First-principles data

Crystal & Space group & System & Method & Remark & Result & measured \\
\hline
MgLaRhGe$_2$ & I$\bar{4}$m2, No. 119 & - & PET-OMat-S (machine-learned potential) & - & lowest optical phonon at the zone centre (negative if imaginary) 96.46 cm⁻¹ & - \\
NiAs-type aluminum phosphide & - & chromium-on-aluminum substitution ($\mathrm{Cr_{Al}}$), 1 of 18 replaced & MS1 & doubtful: it includes the strain energy of another functional's geometry & substitution energy -0.08 eV & - \\
Ta$_5$Mo$_4$ & P$\bar{3}$m1, No. 164 & niobium-on-tantalum substitution ($\mathrm{Nb_{Ta}}$) (site 3 of 3), 1 of 20 replaced & HSE & doubtful: it includes the strain energy of another functional's geometry & substitution energy 0.05 eV & - \\
Na$_2$ScO$_6$I & R$\bar{3}$, No. 148 & (11$\bar{2}$0) face, thickness t = 11.0 Å & r²SCAN & - & mean distance to the nearest neighbour 1.940 Å; distance between the film's outermost nuclei 10.37 Å; shortest distance between two atoms 1.787 Å & - \\
Ca$_2$Ag & I4/mcm, No. 140 & - & HSE & doubtful: it includes the strain energy of another functional's geometry & formation energy -0.20 eV/atom & - \\
Ti$_6$WAl$_5$ & Cmmm, No. 65 & (010) face, thickness t = 18.5 Å & vdW-DF2 & - & theoretical band gap 0.00 eV & - \\
Pt$_4$Si & P4/nmm, No. 129 & neutral hydrogen interstitial defect ($\mathrm{H_{i}}$), 40-atom simulation cell & r²SCAN & - & largest shift of a host atom 0.038 Å & - \\
MnFe2Cd & P4/mmm & Mo substituting for Mn, 1 in 8 & PET-OMat-S (machine-learned potential) & - & substitution energy 0.56 eV & - \\
lithium monophosphide (LiP) & P2$_1$/c, No. 14 & - & HSEsol & - & theoretical smallest direct gap 1.754 eV & - \\
zinc tin antimonide (ZnSnSb$_2$) & I$\bar{4}$2d, No. 122 & - & GGA-PBEsol & - & elastic constant C44 29.64 GPa; Poisson's ratio (Hill average) 0.288; longitudinal speed of sound in a polycrystal 3.700 km/s; transverse speed of sound in a polycrystal 2.018 km/s; elastic Debye temperature 213.1 K & longitudinal speed of sound = 4.03 km/s (corrected for porosity, at room temperature, by ultrasonic pulse echo, on a sintered polycrystal of 85% density), transverse speed of sound = 2.302 km/s (polycrystal, 295 K, ultrasonic pulse echo), Debye temperature = 243 K (polycrystal, from elastic constants, from pulse-echo speeds of sound extrapolated to zero porosity) \\
CrRh$_4$Ga$_3$ & R$\bar{3}$m, No. 166 & neutral gallium on the rhodium site ($\mathrm{Ga_{Rh}}$) (8-fold site), 32-atom simulation cell & PBEsol+DMFT & - & largest lasting moment of a d shell in the paramagnet 3.828 μB; largest instantaneous moment of a d shell 3.997 μB & - \\
SrZn$_3$ & C2/m, No. 12 & (100) face, thickness t = 15.2 Å & BEEF-vdW & - & density of states within about 0.4 eV of the Fermi level 0.543 states/eV per atom & - \\
K$_5$F$_4$Cl & R$\bar{3}$m, No. 166 & - & r2SCAN-L & - & theoretical widest gap near the Fermi level 4.902 eV; theoretical gap between filled and empty levels 4.902 eV & - \\
Ge$_2$Sb$_4$SeTe$_7$ & Pm, No. 6 & neutral antimony on the germanium site ($\mathrm{Sb_{Ge}}$) (site 1 of 2), 28-atom host supercell, chemical potentials taken from the elemental phases & LDA & doubtful: it includes the strain energy of another functional's geometry & formation energy 0.30 eV & - \\
YInSn & P3m1, No. 156 & - & r²SCAN & - & density of states within about 0.2 eV of the Fermi level 0.150 states/eV per atom & - \\
MnNiSTe & R3m, No. 160 & two-dimensional structure, 3-layer stack & rVV10 & - & magnetic moment 0.86 μB/atom & - \\